Computed values

| Crystal | Space group | Case | Method | Remark | Result | measured |
|---|---|---|---|---|---|---|
| RuCoNiSi$_6$ | Imm2 | at 8 GPa | GGA-PBE | - | volume 13 Å³/atom | - |
| Na$_2$ReCl$_6$ | Fm$\bar{3}$m | - | PBE0@PBE | - | largest spin moment on one atom 2.171 μB | - |
| GeSi$_5$N$_8$ | I$\bar{4}$ | - | GGA-PBEsol | - | energy of formation -1.0 eV/atom | - |
| Rb$_2$KMnF$_5$ | P4/mbm | - | PBE+U | - | net moment 0.6 μB/atom | - |
| Sr$_2$Ti$_2$O$_3$Se$_3$ | Cmmm | - | GGA-PBE | - | longest distance from O to its first shell of neighbours 1.953 Å | - |
| Al3GaN4 | Pm-3m | +2.25% biaxial strain in the (001) plane, other dimensions held | LAK | - | energy relative to the unstrained cell 14.58 meV/atom; mean in-plane stress, positive in tension 12.64 GPa | - |
| CsAgF$_2$ | P4/mmm | - | GGA-PBEsol | without LO-TO splitting | top optical phonon 288 cm-1 | - |
| InN | - | +1.5% biaxial strain in the (10-10) plane, other dimensions held | GFN1-xTB (tight binding) | without LO-TO splitting | top optical phonon 419 cm-1 | InN (F-43m): highest zone-centre phonon 457 cm⁻¹ (film, Raman scattering) |
| Mg$_3$CTe | Pm$\bar{3}$m | - | GGA-PBEsol | - | lowest optical phonon at the zone centre (negative if imaginary) 117.3 cm⁻¹ | - |
| ZrGeO$_4$ | P4/nbm | - | GGA-PBEsol | without LO-TO splitting | top optical phonon 776 cm-1 | ZrGeO4 (I41/a): highest zone-centre phonon 802 cm⁻¹ (powder, Raman spectroscopy) |
| GaGeSbTe$_4$ | I$\bar{4}$m2 | on the lattice of ScGeSbTe4 | GGA-PBEsol | - | density of states within about 0.2 eV of the Fermi level 0.511 states/eV per atom | - |
| FeCr2O4 | Fd-3m | -1% uniaxial strain along [110] | GGA-PBEsol | - | largest spin moment on one atom 3.007 μB; energy relative to the unstrained cell 0.602 meV/atom; uniaxial stress, positive in tension -1.954 GPa | - |
| Zn$_6$SeTe$_5$ | Cm | - | PET-MAD-S 1.6 (machine-learned potential) | - | bulk modulus 49 GPa | - |
| CdPbSSe | R3m | on the lattice of MgPbSSe | SevenNet-0 (machine-learned potential) | - | lowest optical phonon at the zone centre (negative if imaginary) 63.69 cm⁻¹ | - |
| TaSe2 | - | sheet, -1.2% biaxial strain in its plane | GGA-PBE | - | mean distance to the nearest neighbour 2.604 Å; height between the outermost atoms 3.381 Å; shortest distance from Se to its first shell of neighbours 2.604 Å; longest distance from Se to its first shell of neighbours 2.604 Å | - |
| Sn3Si5 | R3m | +1% biaxial strain in the (0001) plane | GGA-PBE | - | strain normal to the (0001) plane -0.416 % | - |
| FeIr$_3$PtNi$_3$ | P$\bar{4}$m2 | - | r²SCAN | - | density of states within about 0.2 eV of the Fermi level 0.991 states/eV per atom; spin polarisation near the Fermi level 5.48 %; largest spin moment on one atom 3.019 μB | - |
| GaAlAs$_2$ | P3m1 | - | GGA-PBEsol | - | calculated smallest direct gap 0.927 eV | - |
| CaGa$_5$ | F$\bar{4}$3m | - | GGA-PBE | - | volume 21 Å³/atom | - |
| Hf$_3$WO$_8$ | C222 | - | r²SCAN | - | energy of formation -3.3 eV/atom | - |
| Mg2ScPO2 | I4/mmm | at 8 GPa | GGA-PBE | - | density of states within about 0.2 eV of the Fermi level 0.018 states/eV per atom | - |
| HfZrO4 | P21 | +1.2% biaxial strain in the (010) plane | SevenNet-l3i5 (machine-learned potential) | - | volume 12 Å³/atom | - |
| WPtS$_4$ | P2/m | - | PET-OMat-S (machine-learned potential) | doubtful: it includes the strain energy of another functional's geometry | energy of formation -0.3 eV/atom | - |
| hcp Co | - | +1% uniaxial strain along [0001] | DFT-LDA | - | density of states within about 0.2 eV of the Fermi level 0.917 states/eV per atom; mean Fermi velocity 3.551 10⁵ m/s; spin polarisation near the Fermi level -50.65 %; largest spin moment on one atom 1.530 μB | unstrained Co (P63/mmc): ordered moment 1.71 μB (powder, for Co) |
| ZrTi$_3$O$_8$ | C222 | - | rSCAN | - | calculated band gap 2.6 eV | - |
| MgZn3O4 | Cm | P3m1 order | rigid-ion Morse (force field) | - | energy relative to the Pm order with 38% unlike pairs 0.498 meV/atom | - |
| In$_5$GaNAs$_5$ | Cm | +0.75% uniaxial strain along [001] | PET-OMat-S (machine-learned potential) | - | energy relative to the unstrained cell 0.289 meV/atom; uniaxial stress, positive in tension 0.466 GPa | - |
| HfTa2N3 | P-3m1 | - | DFT-LDA | - | density of states within about 0.2 eV of the Fermi level 0.366 states/eV per atom | - |
| C40 TaSi$_2$ | P6$_2$22 | - | PW91 | doubtful: it includes the strain energy of another functional's geometry | energy of formation -0.4 eV/atom | formation enthalpy -27.9 kcal/mol (298 K) |
| CdP$_2$O$_6$ | C2/c | - | PBE0@PBE | - | calculated smallest direct gap 6.538 eV | - |
| SrEu2As4 | Fdd2 | - | PBE+U | - | energy of formation -1.0 eV/atom | - |
| argutite (GeO$_2$) | - | -1% biaxial strain in the (001) plane | GW (G0W0 from PBE) | - | calculated band gap 3.8 eV | unstrained GeO2 (rutile, P42/mnm): band gap 4.68 eV (10 K, optical absorption) |